Ag3PO4 [R3m] by r2SCAN meta-GGA → energy of formation -1.20 eV per atom [measured: Ag3PO4 (P-43n): formation enthalpy = -988.31 kJ/mol]
triclinic Co₆LiO₇ [P1] by r2SCAN+U → energy of formation -1.30 eV per atom
monoclinic CoF₃ [C2] by r2SCAN+U → energy of formation -2.09 eV per atom [measured: CoF3 (R-3c): formation enthalpy = -2.03 eV/atom (single crystal, 298 K)]
monoclinic Ag₃AsCl₆ [C2/m] by r2SCAN meta-GGA → energy of formation -0.70 eV per atom
cubic Co₇Y₁₂ [Im3̄] by r2SCAN meta-GGA → energy of formation 0.00 eV per atom
tetragonal Zr₂O₃S [P4/nmm] by DFT (PBE) → energy of formation -2.91 eV per atom
BaCuAs [P63/mmc] by DFT (PBE) → energy of formation -0.78 eV per atom
rhombohedral Ti₅Be₆N₉ [R3̄m] by r2SCAN meta-GGA → energy of formation -1.53 eV per atom
hexagonal RhNiCo₆ [P6̄m2] by r2SCAN meta-GGA → energy of formation 0.01 eV per atom
orthorhombic EuRbCl₃ [Pnma] by DFT (PBE) → energy of formation -2.27 eV per atom
trigonal ReVBr₆ [P31m] by r2SCAN+U → energy of formation -0.76 eV per atom
orthorhombic BaTlI₃ [Cmcm] by r2SCAN+rVV10 → energy of formation -1.48 eV per atom
BaZr2F10 [P21/c] by PBE0 → energy of formation -4.00 eV per atom
PaFe2P2 [I4/mmm] by r2SCAN meta-GGA → energy of formation -0.80 eV per atom
triclinic TaReO₁₀P₂ [P1̄] by r2SCAN meta-GGA → energy of formation -2.36 eV per atom
beta-TiCl₃ by rev-vdW-DF2 → energy of formation -1.80 eV per atom [measured: TiCl3 (phase not stated): formation enthalpy = -172.3 kcal/mol, or -1.868 eV/atom (298 K, reduction equilibria)]
tetragonal UNBr [P4/nmm] by r2SCAN meta-GGA → energy of formation -1.84 eV per atom
tetragonal RuOClF₂ [P4₂/mnm] by r2SCAN+rVV10 → energy of formation -1.34 eV per atom
Gd2S3-type Sc₂O₃ by DFT (PBE) → energy of formation -3.37 eV per atom [measured: Sc2O3 (Mn2O3 type, Ia-3): formation enthalpy = -1908.6 kJ/mol (298 K)]
monoclinic MnLiO₂ [P2₁/c] by r2SCAN+U+rVV10 → energy of formation -2.14 eV per atom [measured: MnLiO2 (Pmmn): formation enthalpy = -839.4 kJ/mol (powder, 300 K)]
tetragonal FeCdF₄ [I4/mcm] by r2SCAN+U → energy of formation -2.48 eV per atom
wurtzite MgS [P6₃mc] by r2SCANh → energy of formation -1.68 eV per atom [measured: MgS (niningerite, Fm-3m): formation enthalpy = -345.7 kJ/mol, or -1.791 eV/atom (298.15 K)]
rhombohedral AlSiSe₃ [R3̄] by r2SCAN+rVV10 → energy of formation -0.73 eV per atom
cubic TaRbO₃ by r2SCAN meta-GGA → energy of formation -2.84 eV per atom